Simulation summary

Sn2W2Se5Te3 (P3m1) by DFT (LDA) (remark: doubtful: it includes the strain energy of another functional's geometry) => ΔEf -0.11 eV atom⁻¹
InGaAsSb (Pmm2), under biaxial strain of -1.2% in the (001) plane by DFT-PBE => a 4.308 Å, lattice constant b 4.343 Å, c 6.296 Å, ρ_calc 5.374 g/cm³, average nearest-neighbor distance 2.614 Å, shortest bond length from Ga to its first coordination sphere 2.554 Å
KFe2P2 (I4/mmm) by DFT-PBE (remark: doubtful) => DOS within ~0.2 eV of EF 0.724 states/eV per atom
PtNi3Ge2Si2 (Pm), -0.5% uniaxial strain along [010] by DFT-PBEsol => maximum first-shell bond length around germanium 2.882 Å, mean transverse normal strain 0.193 %
ScAl3N4 (Pm-3m) by DFT (LDA) => conduction-band effective mass 0.39 m_e
L21 TiCo2Mn by DFT-PBEsol => net spin moment 1.23 μB/atom
W2MoCo (Fm-3m), uniaxial [111] strain of +0.8% by DFT-PBEsol => theoretical band gap 0.00 eV
Pb2ZrHfO6 (P4/mmm), 3 GPa by GLLB-SC => theoretical smallest valence-to-conduction band gap at the same k-point 4.649 eV
ordered PbS0.5Se0.5 (P4mm) by rev-vdW-DF2 => ρ_calc 7.788 g/cm³, average nearest-neighbor distance 2.979 Å, a 4.286 Å, c 6.100 Å, minimum nearest-neighbour distance for Pb 2.944 Å
ScInGa2O6 (R3), under biaxial strain of +0.75% in the (0001) plane by DFT-PBEsol => strain along the (0001) plane normal -0.654 %
YB12 (yttrium dodecaboride) (Fm-3m) by DFT-PBEsol => average volume per atom 8.0 Å^3/atom [experiment: volume = 8.11 Å³/atom (diffraction)]
L10 TiGa (P4/mmm), uniaxial [001] strain of +2.4% by DFT-PBE => mean transverse normal strain -0.759 %
LiAuS (Fddd) by DFT-PBE => average volume per atom 19.4 Å^3/atom [experiment: volume = 18.69 Å³/atom (153 K, diffraction)]
SiO2 (Pna21), +3% uniaxial strain along [001] by DFT-PBE => a 5.117 Å, lattice constant b 7.136 Å, c 5.249 Å, ρ_calc 2.082 g/cm³, average nearest-neighbor distance 1.625 Å, shortest bond length from O to its first coordination sphere 1.624 Å [experiment: unstrained SiO2 (tridymite, orthorhombic): density = 2.27 g/cm³]
TiSiC2 (P3m1) by PET-MAD-S 1.6 (machine-learned potential) => bulk modulus K 183 GPa
Ba2AlTaO6 (barium aluminum tantalate) (Fm-3m) by DFT-PBEsol => polycrystalline shear modulus in the Voigt-Reuss-Hill approximation 105.5 GPa, E_VRH 263.7 GPa, Poisson's ratio (Voigt–Reuss–Hill average) 0.249, polycrystalline P-wave velocity 6.445 km/s, polycrystalline transverse sound velocity 3.725 km/s
MnCoGa2 (Fm-3m) by DFT (LDA) => a 5.684 Å, ρ_calc 9.163 g/cm³, average nearest-neighbor distance 2.461 Å [experiment: a = 5.828 Å (polycrystal, 295 K, synchrotron powder X-ray diffraction)]
Hf2Nb2VC5 (R3m) by LAK (remark: doubtful: it includes the strain energy of another functional's geometry) => ΔEf -0.75 eV atom⁻¹
ordered InP0.5As0.5 (P3m1) by DFT-PBE => ρ_calc 4.969 g/cm³, average nearest-neighbor distance 2.616 Å, a 4.287 Å, c 14.09 Å, avg. NN distance at the In site (4 neighbors) 2.631 Å
CuZnO2 (P3m1) by DFT-PBEsol => ρ_calc 5.829 g/cm³, average nearest-neighbor distance 1.936 Å, a 3.176 Å, c 5.248 Å, avg. NN distance at the Cu site (4 neighbors) 1.950 Å
ZrRu2 (P63/mmc), at 4.5 GPa by DFT-PBEsol => DOS within ~0.4 eV of EF 1.026 states/eV per atom
rutile-type ZrO2 (P42/mnm) by PET-OMat-S (machine-learned potential) => average volume per atom 13.1 Å^3/atom [experiment: ZrO2 (P21/c): volume = 11.88 Å³/atom (diffraction)]
Hf2SnS3Se3, sheet, biaxially strained in plane by -1.5% by DFT-r2SCAN => theoretical band gap 0.74 eV
CaCdF4 (P4/mmm), in the unit cell of CaMgF4 by GW (G₀W₀@PBE) => theoretical smallest valence-to-conduction band gap at the same k-point 7.773 eV
Ag3Zn (Pm-3m) by DFT-PBE => minimum optical phonon frequency ω_min at the Γ point (imaginary modes negative) 93.99 cm-1
BaSnTi2O6 (Imm2) by DFT-PBEsol => ρ_calc 5.836 g/cm³, average nearest-neighbor distance 1.988 Å, a 5.659 Å, lattice constant b 7.788 Å, c 5.782 Å, avg. NN distance at the Sn site (12 neighbors) 2.839 Å
PdZnAl6 (Pmmm) by PET-MAD-S 1.6 (machine-learned potential) => ΔEf -0.20 eV atom⁻¹
ordered GaP0.75Sb0.25 (Amm2) by DFT (LDA) (remark: doubtful: the gap is so narrow that the bands may be crossed or inverted) => theoretical band gap 0.08 eV
defect chalcopyrite cadmium gallium telluride by DFT-PBE => a 6.265 Å, c 12.01 Å, ρ_calc 5.372 g/cm³, average nearest-neighbor distance 2.701 Å [experiment: a = 6.093, c = 11.81 Å (defect chalcopyrite, 298 K), density = 5.77 g/cm³ (defect chalcopyrite)]
CuAu-ordered Ga0.5Al0.5N by AM05 => theoretical band gap 2.88 eV
Sb2SeTe2, sheet, -0.5% biaxial strain in its plane by HSE06@PBE (remark: doubtful: the step to a band edge, which was taken from another method's bands, may not hold here) => ionization potential 5.72 eV
Ti4PtNi3Si4 (Pm), under biaxial strain of -1.2% in the (001) plane by r2SCAN+rVV10 => theoretical band gap 0.00 eV